First-principles data

Within mBEEF, CoNi3Cu2 (P3m1) ([11-20] axis strained uniaxially by +2.4%) is found to have a net magnetization of 0.62 μ_B/atom.

HgGaAlSe3Te (P1) was studied in SevenNet-l3i5 (machine-learned potential), where its cell volume per atom equals 28.9 Å3/atom.

Within HSE06+D3, 1T-HfSe2 (P-3m1) (+1.5% uniaxial strain along [0001]) is found to have a calculated band gap of 1.14 eV. As measured, unstrained HfSe2 (1T octahedral layered, P-3m1) has a band gap of 1.13 eV.

RaCrF6 (R-3m) (on the lattice of RaMoF6) was studied in PBEsol, where its mean density of states in a window of roughly ±0.2 eV centred on E_F equals 0.947 states/eV per atom, its DOS spin polarization near E_F equals 100 % and its largest local spin magnetic moment μ_spin equals 1.906 μ_B.

RhMn3Ag2 (Amm2) was studied in r2SCAN+rVV10 (remark: not the ground state; doubtful: it includes the strain energy of another functional's geometry), where its formation energy from the elements equals -0.03 eV per atom.

Pt2ZnGe2 (P-3m1) (at 4 gigapascals) was studied in PBEsol, where its cell volume per atom equals 16.2 Å3/atom.

Zr3Ru3Si2Ge (P-62c) was studied in r²SCAN, where its mean density of states in a window of roughly ±0.4 eV centred on E_F equals 0.454 states/eV per atom and its configurational energy relative to the ordered P-62m structure containing 50% unlike pairs equals -54.19 meV atom⁻¹.

Within SevenNet-l3i5 (machine-learned potential), Y2CoPtGa4Al8 (I4/mmm) is found to have a formation energy from the elements of -0.57 eV per atom.

Within SCAN, SrIr2B2 (Fddd) is found to have a mean density of states in a window of roughly ±0.2 eV centred on E_F of 0.168 states/eV per atom.

tristrontium dibismuthide (R-3) was studied in LDA (remark: doubtful: it includes the strain energy of another functional's geometry), where its formation energy from the elements equals -0.97 eV per atom.

Within r²SCAN, Ti2NbTe4 (C2/m) (+0.75% biaxial strain in the (001) plane) is found to have a net magnetization of 0.33 μ_B/atom.

Within GFN1-xTB (tight binding), TiV5C4 (P4/m) is found to have a VRH shear modulus G of 60.97 GPa, a VRH-averaged elastic modulus E of 163.6 GPa, an elastic stiffness coefficient c11 of 240.8 GPa, an elastic stiffness coefficient c12 of 144.9 GPa, an elastic stiffness coefficient c13 of 123.9 GPa and an elastic stiffness coefficient c33 of 286.8 GPa.

Within HSE06, NaLiCa2I6 (R3) is found to have a calculated minimum direct band gap of 5.039 eV.

HfSnO4 (P4/nmm) was studied in LAK, where its electron effective mass m* equals 0.28 m_e.

Within SevenNet-l3i5 (machine-learned potential), LiLaRu2O6 (P4/mmm) is found to have a VRH shear modulus G of 30.41 GPa, a VRH-averaged elastic modulus E of 86.04 GPa, an elastic stiffness coefficient c11 of 255.7 GPa, an elastic stiffness coefficient c12 of 100.2 GPa, an elastic stiffness coefficient c13 of 142.4 GPa and an elastic stiffness coefficient c33 of 231.6 GPa.

NbWRuCu5 (Pmm2) was studied in r²SCAN (remark: doubtful: the average over energy may be far from the value at the Fermi level itself, and can even change the other way), where its mean density of states in a window of roughly ±0.2 eV centred on E_F equals 0.950 states/eV per atom.

Pb4Cd4S7Se (P3m1) was studied in r²SCAN, where its formation energy from the elements equals -0.61 eV per atom.

argutite (germanium(IV) oxide) ([100] axis strained uniaxially by +0.5%) was studied in PBEsol, where its E_strained − E_unstrained equals 0.103 meV atom⁻¹ and its tension-positive uniaxial stress equals 0.904 GPa.

Within r2SCAN+rVV10, W5CoRu5Pt (Imm2) (with the lattice vectors of Nb5CoRu5Pt) is found to have a net magnetization of 0.18 μ_B/atom.

Within HSE06, Pt10PbGe (Pmmm) (with the lattice vectors of Pt10SnPb) is found to have a calculated band gap of 0.00 eV.

Within HSE06, UPSe (P4/nmm) ([001] axis strained by +2.4%, remaining dimensions unchanged) is found to have a mean density of states in a window of roughly ±0.2 eV centred on E_F of 0.331 states/eV per atom, a DOS spin polarization near E_F of 65.76 %, a largest local spin magnetic moment μ_spin of 2.390 μ_B, an E_strained − E_unstrained of 26.65 meV atom⁻¹ and a tension-positive uniaxial stress of -0.914 GPa. Measurements on unstrained UPSe (P4/nmm) find an ordered moment of 1.35 μB (for U, 4 K, neutron powder diffraction).

Ag4PtCu3 (C2/m) was studied in r²SCAN, where its cell volume per atom equals 15.0 Å3/atom.

GeSiO4 (F-43m) was studied in SevenNet-l3i5 (machine-learned potential), where its cell volume per atom equals 19.1 Å3/atom.

MgPt4Zn3 (I4/mmm) ((100) plane strained biaxially by -2.4%) was studied in PBEsol, where its mean density of states in a window of roughly ±0.2 eV centred on E_F equals 0.212 states/eV per atom, its E_strained − E_unstrained equals 13.87 meV atom⁻¹ and its half-trace of the in-plane stress tensor (compression negative) equals -6.679 GPa.